Computed values

compound & space group & case & theory & remark & computed band gap [eV] & experiment \\
\hline
NaBa2Cu3S5 & C2/m & on the r2SCAN structure & HISS & - & 2.00 & - \\
rhombohedral WCl6 & R-3 & - & HSE06, corrected for spin-orbit coupling & - & 2.84 & - \\
monoclinic KEuGeS4 & P21 & - & BLYP & - & 0.00 & band gap = 1.71 eV (monoclinic) \\
rock salt EuO & - & - & HSE06 hybrid DFT & - & 0.22 & band gap = 1.1 eV (rocksalt) \\
rock salt MnO & - & using the r2SCAN+U-optimized structure & HISS & - & 4.05 & band gap = 3.6 eV (manganosite) \\
antifluorite K2O & - & - & PBE+D3 & - & 1.90 & - \\
LiSrAl3N4 & P-1 & on the r2SCAN structure & G0W0 from r2SCAN & - & 4.78 & optical gap = 4.7 eV \\
sellaite (MgF2) & - & single point on the r2SCAN geometry & G0W0 from PBE & - & 12.12 & band gap = 12.0 eV \\
tetragonal BaMn2As2 & I4/mmm & - & HSEsol & - & 0.93 & band gap = 0.86 eV (single crystal, infrared transmission) \\
KAg2SbS4 & I-42m & - & HSE06 hybrid DFT & - & 1.73 & - \\
orthorhombic PbBiO2Cl & Cmcm & - & PBE0 & - & 3.83 & optical gap = 2.45 eV (at an unstated temperature, by diffuse reflectance, on a powder) \\
orthorhombic Ba3GeS5 & Pnma & based on the r²SCAN-rVV10 crystal structure & r2SCANh & - & 3.15 & band gap = 3.0 eV (orthorhombic, single crystal) \\
orthorhombic BaLa2In2S7 & Pbam & - & r2SCAN meta-GGA & - & 1.75 & - \\
Li2O & Fm-3m & - & r2SCAN0 & - & 7.90 & optical gap = 6.6 eV (optical absorption) \\
chalcopyrite CuAlS2 & - & - & r2SCAN+rVV10 & - & 2.23 & band gap = 3.5 eV (chalcopyrite) \\
Na3WO4Cl & P4/nmm & - & B3LYP & - & 6.49 & - \\
CuCd(SeO3)2 & P21/c & - & RPBE & it relaxed far from the starting structure & 1.03 & - \\
trigonal Cr2N & P-31m & - & rev-vdW-DF2 & - & 0.00 & band gap = 0 eV (metallic, no gap) \\
cubic HgF2 & Fm-3m & - & OFR2 & - & 0.87 & - \\
monoclinic CdP4 & P21/c & single point on the r2SCAN geometry & HISS & - & 1.27 & band gap = 1.15 eV (monoclinic, polycrystal, thermal gap from electrical measurements, resistivity and Hall constant) \\
FeSi-type OsSi & P213 & on the r2SCAN structure & DD-r2SCANH & without spin–orbit coupling, which may invert its bands & 0.84 & band gap = 0.34 eV (direct) \\
orthorhombic perovskite TbScO3 & - & single point on the r2SCAN geometry & G0W0 from r2SCAN & 4f levels left out & 7.16 & TbScO3 (Pnma): optical gap = 5.61 eV (extrapolated as a direct edge, at an unstated temperature, by spectroscopic ellipsometry, on a film) \\
Tl2O3 & Ia-3 & on the r2SCAN structure & mTASK & - & 0.00 & band gap = 1.4 eV (degenerate n-type) \\
NaLiHSiB3O8 & P21/c & - & vdW-DF-cx & - & 5.45 & - \\